DFT results

Formula & Symmetry & Theory & Result & experiment \\
\hline
KSr$_2$ScCl$_8$ & P2/m, monoclinic & r2SCAN+rVV10 & effective electron mass at 13° to the a direction 11 m_0; electron mass 13° off the ab-plane normal 17 m_0 & - \\
Tl$_2$U$_2$TiS$_6$ & C2/m, monoclinic & r2SCAN+rVV10 & cell volume per atom 26.4 Å³ per atom & - \\
Cs$_3$(NH$_3$)$_4$H$_3$ & I$\bar{4}$3d, cubic & HSE06 & calculated direct gap E$_g$^dir 5.23 eV; calculated E$_g$^SOC 5.20 eV & - \\
TlBrF$_2$ & C2/m, monoclinic & r2SCAN+rVV10 & per-atom electron population of the occupied F(2p) states 5.6; normalized first moment of the occupied F 2p projected density of states about the VBM -2.54 eV & - \\
La3NiCu2 & Pnma & r2SCAN & La-5d N(E$_F$) per eV per La atom 1.24; La-4f N(E$_F$) per eV per La atom 0.11; Ni-3d N(E$_F$) per eV per Ni atom 0.30; Cu-3d N(E$_F$) per eV per Cu atom 0.088 & - \\
CrZn$_2$Al$_8$ & C2/m, monoclinic & r2SCAN & plasma energy 6.28 eV; rms Fermi velocity ⟨v_F²⟩^(1/2) 8.17 ×10⁵ m/s; ρ$_{0λ}$ product 11.0 ×10⁻¹⁶ Ω m²; minimum plasma frequency 5.56 eV; ω$_p$,max 6.70 eV; resistivity scaling figure of merit ρλ for the best axis 9.91 ×10⁻¹⁶ Ω m² & - \\
A15 Nb$_3$Ga & Pm$\bar{3}$n, cubic & r2SCAN & cell volume per atom 17.2 Å³ per atom & volume 17.21 Å³/atom (diffraction) \\
Cu$_3$NbSe$_2$S$_2$ & Cmm2, orthorhombic & r2SCAN shifted to the HSE06 gap & RI at 589 nm (along a) 2.92; index of refraction along b at a wavelength of 589 nm 2.84; refractive index along the c axis at 589 nm 2.86 & - \\